Computed values

## W2Se3Te (space group Pmn21)
PET-OMat-S+D3(BJ) (machine-learned potential) results
ΔHf: -0.42 eV per atom

## Ni6GaSn (space group P-6m2, hexagonal)
SevenNet-l3i5 (machine-learned potential) results
cell volume per atom: 12.2 A^3/atom

## B6N5P (space group P-6m2, hexagonal), P = 2 GPa
r2SCAN+D3(BJ) results
(V − V0)/V0: -4.934 %

## Fe2Co2MnNi (space group P4/mmm)
MACE-MPA-0 (machine-learned potential) results
softest optical mode frequency at q = 0 (negative if unstable): 135.9 1/cm

## AgNiAl2 (space group R3m, rhombohedral)
PET-OMat-S (machine-learned potential) results
softest optical mode frequency at q = 0 (negative if unstable): 76.51 1/cm

## Rh5PtB6 (space group R32), +0.5% biaxial strain in the (0001) plane
DFT (r2SCAN) results
near-Fermi-level density of states (DOS, window half-width ≈ 0.4 eV): 0.221 states/eV per atom

## NbWMoSi6 (space group I4mm, tetragonal)
PET-OMat-S (machine-learned potential) results
softest optical mode frequency at q = 0 (negative if unstable): 117.6 1/cm

## SnSe (tin selenide), freestanding sheet, strained -1% along both in-plane axes
HSE06@PBE results
ionization potential (IP): 4.47 eV

## RbPb2I5 (space group I4/mcm), +0.75% biaxial strain in the (110) plane
DFT-PBEsol results
cell volume per atom: 38.3 A^3/atom

## KNbCl6 (potassium hexachloroniobate(V)) (space group I-4m2, tetragonal)
revPBE results
remark: doubtful
me*: 1.61 m_0

## Ga2AlBP4 (space group Cm)
DFT-PBEsol results
me*: 0.41 m_0

## Tl (space group P63/mmc), +0.5% biaxial strain in the (0001) plane
DFT (r2SCAN) results
remark: doubtful: the k-mesh, or the interpolation on it, may be too coarse
cell volume per atom: 30.4 A^3/atom
measured: unstrained Tl (P63/mmc): volume = 28.57 Å³/atom (297 K, diffraction)

## TiNbGe2Si2 (space group F222, orthorhombic), +2% [010] uniaxial strain, lateral dimensions fixed
DFT-PBEsol results
near-Fermi-level density of states (DOS, window half-width ≈ 0.2 eV): 0.294 states/eV per atom
strain energy: 5.370 meV atom⁻¹
applied uniaxial stress (σ > 0 for tension): 5.570 GPa

## Al4HfZrC5 (space group R3m, rhombohedral)
PET-OMAD-S (machine-learned potential) results
shear modulus (VRH average): 125.7 GPa
Hill-averaged Young's modulus: 307.8 GPa
elastic modulus C11: 364.8 GPa
elastic modulus C12: 128.0 GPa
elastic modulus C13: 85.22 GPa
elastic modulus C33: 354.6 GPa

## In3Ga5N8 (space group Pm), +0.5% biaxial strain in the (001) plane
DFT-PBEsol results
cell volume per atom: 12.9 A^3/atom

## CuNi2O3 (space group Cmmm, orthorhombic)
DFT-PBE results
near-Fermi-level density of states (DOS, window half-width ≈ 0.4 eV): 0.667 states/eV per atom
spin polarization near EF: -10.00 %
maximum local spin moment: 1.494 μB

## Ag2CuAl (space group C2/c)
DFT-PBEsol results
ΔHf: -0.08 eV per atom

## V2S2SeTe (space group P3m1)
vdW-DF-cx results
remark: doubtful: it includes the strain energy of another functional's geometry
ΔHf: -0.79 eV per atom

## L10 NiFe (space group P4/mmm, tetragonal), ε_[001] = -0.75%, uniaxial
WC results
net magnetic moment μ: 1.63 Bohr magnetons per atom
measured: unstrained Fe0.5Ni0.5 (alloy, Fm-3m): saturation moment per atom = 1.65 μB (magnetisation)

## AgTe3 (space group Im-3m)
DFT-PBEsol results
cell volume per atom: 27.2 A^3/atom
measured: AgTe3 (R3m): volume = 28.44 Å³/atom (diffraction)

## NbMnP (space group Pnma)
DFT-PBEsol results
remark: doubtful: it includes the strain energy of another functional's geometry
ΔHf: -0.91 eV per atom

## Co2PBi (space group P-6m2, hexagonal)
DFT-PBE results
near-Fermi-level density of states (DOS, window half-width ≈ 0.2 eV): 0.457 states/eV per atom
avg. Fermi velocity vF: 4.618 10⁵ m/s

## Si7C3 (space group R3m, rhombohedral), +1.5% biaxial (0001) strain at constant perpendicular cell length
DFT-PBE results
avg. NN distance rNN: 2.002 Å
smallest first-neighbour distance of carbon: 1.908 Å
d_max from C to its first coordination shell: 1.999 Å

## ZnGeN2 (zinc germanium nitride) (space group Pna2_1, orthorhombic), in the ZnSiN2 lattice
rev-vdW-DF2 results
hole conductivity effective mass (directional harmonic mean): 0.558 m_0

## ZrSnS4 (space group P2/m, monoclinic), P = 0.5 GPa
PET-MAD-S 1.6+D3(BJ) (machine-learned potential) results
remark: without LO-TO splitting
ω_max(Γ): 347 1/cm

## ordered Sc0.5In0.5N (space group R-3m, rhombohedral)
RPBE results
softest optical mode frequency at q = 0 (negative if unstable): 118.9 1/cm

## Ba2N (dibarium nitride) (space group R-3m, rhombohedral)
r2SCAN+rVV10 results
cell volume per atom: 34.7 A^3/atom
measured: volume = 35.03 Å³/atom (293 K, diffraction)

## W3MoSe4Te4 (space group Pmm2, orthorhombic), ε_[001] = -2%, uniaxial
hybrid DFT (HSE06) results
calculated bandgap: 1.16 eV

## ordered Cd0.25Zn0.75O (space group R3m, rhombohedral)
r2SCAN0 results
calculated bandgap: 2.59 eV
measured: Cd0.25Zn0.75O (alloy, P63mc): band gap = 2.46 eV (film, near-band-edge luminescence)

## Sr3MnFeO6 (space group R-3c, rhombohedral)
PBE+U results
ΔHf: -2.58 eV per atom

## PbAl2SnO6 (space group Imm2, orthorhombic)
DFT-PBE results
hole conductivity effective mass (directional harmonic mean): 1.694 m_0

## Sc3In2Al3N8 (space group C2/m, monoclinic), C2/m ordering, 67% unlike pairs
DFT (LDA) results
remark: doubtful: it includes the strain energy of another functional's geometry
ΔHf: -1.37 eV per atom